{"formula": "CaAlSiH", "sg": "#156", "xc": "LDA", "mean atomic volume [Å³/atom]": 16.2}
{"formula": "La3PbTe4", "sg": "#221", "xc": "PET-OMAD-S (machine-learned potential)", "mean atomic volume [Å³/atom]": 32.9}
{"formula": "hexagonal lanthanum oxysulfide", "sg": "#164", "case": "at 2 GPa", "xc": "PET-OMat-S+D3(BJ) (machine-learned potential)", "mean atomic volume [Å³/atom]": 19.1, "measured": "La2O2S (P-3m1) at ambient pressure: volume = 19.70 Å³/atom (diffraction)"}
{"formula": "β-lithium antimonide", "xc": "PBEsol", "mean atomic volume [Å³/atom]": 17.1, "measured": "volume = 17.75 Å³/atom (diffraction)"}
{"formula": "gamma-cuprous bromide", "sg": "#216", "xc": "r2SCAN", "mean atomic volume [Å³/atom]": 22.9, "measured": "volume = 23.09 Å³/atom (diffraction)"}
{"formula": "NaTl-type NaIn", "xc": "r2SCAN", "mean atomic volume [Å³/atom]": 24.6, "measured": "volume = 24.63 Å³/atom (diffraction)"}
{"formula": "VNb", "sg": "#221", "xc": "PBEsol", "mean atomic volume [Å³/atom]": 15.3}
{"formula": "β-lead(IV) oxide", "xc": "WC", "mean atomic volume [Å³/atom]": 14.8, "measured": "volume = 13.87 Å³/atom (diffraction)"}
{"formula": "Na2LiSb", "sg": "#186", "xc": "BLYP+D3(BJ)", "mean atomic volume [Å³/atom]": 22.4}
{"formula": "HfTa2C3", "sg": "#139", "xc": "SevenNet-l3i5 (machine-learned potential)", "mean atomic volume [Å³/atom]": 11.7}
{"formula": "Sc2InN3", "sg": "#164", "xc": "PBE", "mean atomic volume [Å³/atom]": 12.0}
{"formula": "NaLi2Sb", "sg": "#225", "xc": "SevenNet-l3i5 (machine-learned potential)", "mean atomic volume [Å³/atom]": 20.0}
{"formula": "cadmium(II) oxide", "sg": "#225", "xc": "PBE+D3", "mean atomic volume [Å³/atom]": 13.3, "measured": "volume = 12.95 Å³/atom (diffraction)"}
{"formula": "β-strontium cyanamide", "case": "+0.8% biaxial strain in the (0001) plane", "xc": "LDA", "mean atomic volume [Å³/atom]": 16.5, "measured": "unstrained SrCN2 (R-3m): volume = 17.12 Å³/atom (293 K, diffraction)"}
{"formula": "zinc-blende cadmium selenide", "sg": "#216", "case": "+0.8% biaxial strain in the (111) plane", "xc": "LDA", "mean atomic volume [Å³/atom]": 28.0, "measured": "unstrained CdSe (P63mc): volume = 28.05 Å³/atom (diffraction)"}
{"formula": "rock-salt niobium monocarbide", "case": "+0.75% uniaxial strain along [001]", "xc": "r2SCAN", "mean atomic volume [Å³/atom]": 11.3, "measured": "unstrained NbC (Fm-3m): volume = 11.16 Å³/atom (diffraction)"}